DFT results

* SnPtS$_{3}$Se, two-dimensional crystal, uniaxial ε = +3% along the shortest lattice translation: PBE0@PBE (remark: doubtful) electron affinity 4.55 eV
* L12 LuAl$_{3}$: DFT-PBE (remark: without LO-TO splitting) ω$_{max}$(Γ) 275 cm-1
* ScYAl2O6 [R32], at 6 GPa: DFT-PBE cell volume per atom 9.7 Å^3/atom
* monoclinic HfPtS$_{2}$Se$_{2}$ [C2/m]: PBE+D3(BJ) cell volume per atom 21.0 Å^3/atom
* CsMnI3 [P63/mmc], -2.4% biaxial strain in the (0001) plane: DFT-PBE cell volume per atom 40.6 Å^3/atom; vs lab value: unstrained CsMnI3 (P63/mmc): volume 40.42 Å³/atom (diffraction)
* GaSc7N8 [Pmm2]: SevenNet-0 (machine-learned potential) cell volume per atom 14.3 Å^3/atom
* trigonal K$_{3}$NaTe$_{2}$O$_{6}$ [P$\bar{3}$]: DFT-r2SCAN hole conductivity effective mass (directional harmonic mean) 2.092 m_e
* cubic nickel silicide NiSi$_{2}$ [Fm$\bar{3}$m], at 9 gigapascals: PW91 calculated energy band gap 0.00 eV